Simulation summary

Task: estimate the r²SCAN result for PdCoMn₂ (No. 225).
Answer: volume per atom 13.5 Å³/atom

Task: estimate the r2SCAN+U result for Ga₂PtCoO₆ (No. 2).
Answer: volume per atom 11.1 Å³/atom

Experimentally, FeSiO3 (Pbca) has a volume of 10.94 Å³/atom (297 K, diffraction).
Task: estimate the r2SCAN+rVV10 result for FeSiO3 (P21/c).
Answer: volume per atom 10.8 Å³/atom

Q: What does r²SCAN give for RuSc₆Te₂ (No. 189)?
A: The volume per atom is 22.1 Å³/atom.

Task: estimate the r2SCAN+rVV10 result for AgCu₅P₂ (No. 123).
Answer: volume per atom 12.6 Å³/atom

Task: estimate the r2SCAN+U result for Fe₂F₇ (No. 148).
Answer: volume per atom 13.2 Å³/atom

Q: What does r²SCAN give for UAgSmO₅ (No. 14)?
A: The volume per atom is 14.6 Å³/atom.

Q: What does r²SCAN give for ScCo₂Sr₂N₃ (No. 36)?
A: The volume per atom is 16.6 Å³/atom.

As measured, RuMnAs (P-62m) has a volume of 14.76 Å³/atom (diffraction).
Task: estimate the r²SCAN result for RuMnAs (No. 189).
Answer: volume per atom 14.8 Å³/atom

In the lab, AlAgO2 (P63/mmc) shows a volume of 11.09 Å³/atom (diffraction).
Task: estimate the r²SCAN result for 3R-AlAgO₂ (no spin).
Answer: volume per atom 11.0 Å³/atom

Q: What does r2SCAN+rVV10 give for PtNiS₂ (No. 127)?
A: The volume per atom is 16.1 Å³/atom.

Task: estimate the r2SCAN+rVV10 result for GaZnSi₂P₄ (No. 5).
Answer: volume per atom 19.2 Å³/atom

Task: estimate the r²SCAN result for Ni₃Ba₃As₄ (No. 5).
Answer: volume per atom 25.6 Å³/atom

Q: What does HSE give for Tc₂LaKO₆ (No. 31)?
A: The volume per atom is 12.2 Å³/atom.

In experiments on SbO5As (P212121), the volume is 14.04 Å³/atom (diffraction).
Task: estimate the r2SCAN+rVV10 result for SbO₅As (No. 19) (no spin).
Answer: volume per atom 14.0 Å³/atom

Task: estimate the r²SCAN result for ZrSi₃ (No. 51).
Answer: volume per atom 17.9 Å³/atom

Task: estimate the r²SCAN result for ZrScY₂O₅N (No. 187).
Answer: volume per atom 13.8 Å³/atom

Experimentally, Sn (I41/amd) has a volume of 27.05 Å³/atom (diffraction).
Task: estimate the r2SCAN+rVV10 result for simple cubic Sn.
Answer: volume per atom 28.1 Å³/atom

Q: What does r2SCAN+rVV10 give for CrAlScFeTe₆ (No. 11)?
A: The volume per atom is 30.2 Å³/atom.

Q: What does r²SCAN give for ScCo3Ge3 (C2/m)?
A: The volume per atom is 13.6 Å³/atom.

Q: What does r²SCAN give for MoGaO₂ (No. 11)?
A: The volume per atom is 11.7 Å³/atom.

Task: estimate the r2SCAN+U result for Na2LaTi2RuO9 (P-3c1).
Answer: volume per atom 11.4 Å³/atom

Task: estimate the r2SCAN+U+rVV10 result for MoW₂O₇ (No. 2).
Answer: volume per atom 11.7 Å³/atom

Task: estimate the vdW-DF-cx result for ThNI (No. 62).
Answer: volume per atom 25.7 Å³/atom

Task: estimate the r2SCAN+rVV10 result for MgLi₂As₂ (No. 157).
Answer: volume per atom 18.0 Å³/atom

Q: What does r2SCAN+U give for La2MgNiO5 (P21/m)?
A: The volume per atom is 13.4 Å³/atom.

When YAsO4 (I41/amd) is measured, the volume is 12.40 Å³/atom (diffraction).
Q: What does r²SCAN give for YAsO₄ (No. 63)?
A: The volume per atom is 14.4 Å³/atom.

Task: estimate the r²SCAN result for BaMgSn2Se6 (P-1).
Answer: volume per atom 33.8 Å³/atom

Q: What does r²SCAN give for SrYO2 (Pca21)?
A: The volume per atom is 21.2 Å³/atom.

Task: estimate the r²SCAN result for ZnYbTlCl₇ (No. 2).
Answer: volume per atom 28.8 Å³/atom

Q: What does r2SCAN+rVV10 give for MoSnN₂ (No. 29)?
A: The volume per atom is 13.9 Å³/atom.

Q: What does r²SCAN give for Nb12CrAl5C6 (P-62m)?
A: The volume per atom is 14.6 Å³/atom.